Computed values

| Compound | Space group | Case | Method | Remark | Result | lab value |
|---|---|---|---|---|---|---|
| AgCuGa2S2Te2 | C2 | - | HSE | - | highest zone-center phonon frequency of the computed cell 321.0 cm^-1 | - |
| NiAl2 | Fm-3m | - | EAM (force field) | - | highest zone-center phonon frequency of the computed cell 352.4 cm^-1 | - |
| CsRbLi2Br2Cl2 | Amm2 | - | HSE | - | highest zone-center phonon frequency of the computed cell 340.2 cm^-1 | - |
| Hg4BiSb7 | P3m1 | - | MACE-MPA-0 (machine-learned potential) | - | highest zone-center phonon frequency of the computed cell 126.3 cm^-1 | - |
| Sr2AuO2I | R-3m | - | r²SCAN | - | highest zone-center phonon frequency of the computed cell 591.6 cm^-1 | - |
| ScCu2Au2Sn | Imm2 | - | PET-MAD-S 1.6 (machine-learned potential) | - | highest zone-center phonon frequency of the computed cell 267.5 cm^-1 | - |
| Ca3Hf2ZrN6 | C2/m | - | HSE | - | highest zone-center phonon frequency of the computed cell 633.0 cm^-1; ΔH_mix relative to CaHfN2 (R-3m) and CaZrN2 (R-3m) 0.511 meV per atom | - |
| Ca2Ti2SnSiO10 | C2 | - | GGA-PBEsol | - | highest zone-center phonon frequency of the computed cell 910.0 cm^-1 | - |
| ordered Mg0.75Zn0.25Se | Cm | - | HSE | - | highest zone-center phonon frequency of the computed cell 320.7 cm^-1 | - |
| Ti2HgIBr3 | Cm | - | r²SCAN | - | highest zone-center phonon frequency of the computed cell 312.2 cm^-1; ΔH_mix relative to Ti2HgBr4 (C2/m) and Ti2HgI4 (C2/m) 5.487 meV per atom | - |
| TiVSn2O8 | Immm | - | HSE | - | highest zone-center phonon frequency of the computed cell 808.4 cm^-1; maximum local spin moment 0.874 Bohr magnetons | - |
| NaScCu2Cl6 | R-3 | - | r²SCAN | - | highest zone-center phonon frequency of the computed cell 308.4 cm^-1 | - |
| ZnPdCu2 | P4/mmm | - | PET-OMat-S (machine-learned potential) | - | highest zone-center phonon frequency of the computed cell 238.0 cm^-1 | - |
| Sn2O3 | R-3 | - | GGA-PBEsol | - | highest zone-center phonon frequency of the computed cell 616.9 cm^-1 | - |
| LaAlS2 | Pmn21 | - | r²SCAN | - | highest zone-center phonon frequency of the computed cell 418.9 cm^-1 | - |
| LuNbO4 | P2/c | - | GGA-PBEsol | - | highest zone-center phonon frequency of the computed cell 794.1 cm^-1 | - |
| PbB2S3F2 | P31m | - | LDA | - | highest zone-center phonon frequency of the computed cell 1011 cm^-1 | - |
| ordered Si1.5Ge0.5N2O | P1 | - | r²SCAN | - | highest zone-center phonon frequency of the computed cell 1010 cm^-1; ΔH_mix relative to Ge2N2O (Cc) and Si2N2O (Cc) 5.576 meV per atom | - |
| YBi3O2S4 | Cm | - | SevenNet-0 (machine-learned potential) | - | highest zone-center phonon frequency of the computed cell 449.6 cm^-1 | - |
| LuTaSe4 | C2/c | - | r²SCAN | - | highest zone-center phonon frequency of the computed cell 269.7 cm^-1 | - |
| ordered Hf0.5Zr1.5Sb | P1 | - | r²SCAN | doubtful: differences from other cells or methods may come from unequal k-meshes, smearings or other settings | highest zone-center phonon frequency of the computed cell 263.9 cm^-1 | - |
| KAgC2N2 | C2/m | - | GAM | - | highest zone-center phonon frequency of the computed cell 2190 cm^-1 | - |
| Nb2W | P-3m1 | - | PET-MAD-S 1.6 (machine-learned potential) | - | highest zone-center phonon frequency of the computed cell 209.4 cm^-1 | - |
| A15 Nb3Au | - | - | r²SCAN | - | highest zone-center phonon frequency of the computed cell 212.9 cm^-1; VRH Poisson's ratio 0.347; longitudinal sound velocity v_l (polycrystalline) 5.034 km/s; aggregate shear-wave velocity V_S 2.436 km/s; Debye temperature from elastic constants 312.6 K | Debye temperature 253 K (by calorimetry) |
| GeSe | P4/nmm | on the lattice of GeS | r2SCAN+rVV10 | - | highest zone-center phonon frequency of the computed cell 106.1 cm^-1 | - |
| KAlBiH | P3m1 | - | HSE | - | highest zone-center phonon frequency of the computed cell 1593 cm^-1 | - |
| Sr2Pd2FeRuGe4 | C222 | - | r²SCAN | doubtful | highest zone-center phonon frequency of the computed cell 240.4 cm^-1; maximum local spin moment 2.867 Bohr magnetons; ΔH_mix relative to SrPdRuGe2 (I-4m2) and SrPdFeGe2 (I-4m2) 7.099 meV per atom | - |
| Li2SiS3 | Cc | - | r²SCAN | - | highest zone-center phonon frequency of the computed cell 595.7 cm^-1 | - |
| CaMgZn2Bi2N6 | P1 | - | r²SCAN | - | highest zone-center phonon frequency of the computed cell 640.3 cm^-1; ΔH_mix relative to CaMg3Bi2N6 (P1) and CaZn3Bi2N6 (P1) -1.722 meV per atom | - |
| GaAlInBP4 | Pm | - | GFN1-xTB (tight binding) | - | highest zone-center phonon frequency of the computed cell 592.7 cm^-1 | - |
| SrTeSO6 | R3 | - | r2SCAN+D3(BJ)-ATM | - | highest zone-center phonon frequency of the computed cell 1226 cm^-1 | - |
| SnTe | Pnma | - | LDA | - | highest zone-center phonon frequency of the computed cell 140.2 cm^-1 | - |